dicalcium ferrite [Pnma, no. 62] by r2SCANh => theoretical band-gap energy 2.66 eV
Ag₂GeS₃ [Cmc2₁, no. 36], using the r²SCAN-relaxed structure by r2SCANh => theoretical band-gap energy 1.56 eV; vs experiment: band gap = 2.04 eV (powder, UV-vis diffuse reflectance)
Hg₃AsS₄Br [P6₃mc, no. 186] by r2SCAN-L => theoretical band-gap energy 1.58 eV; vs experiment: band gap = 2.43 eV (optical absorption)
α-iron tetraphosphide, using the r²SCAN-relaxed structure by DD-RSH-CAM => theoretical band-gap energy 1.82 eV; vs experiment: band gap = 0.32 eV (monoclinic, 300 K, thermal gap, twice the resistivity activation energy, resistivity vs temperature)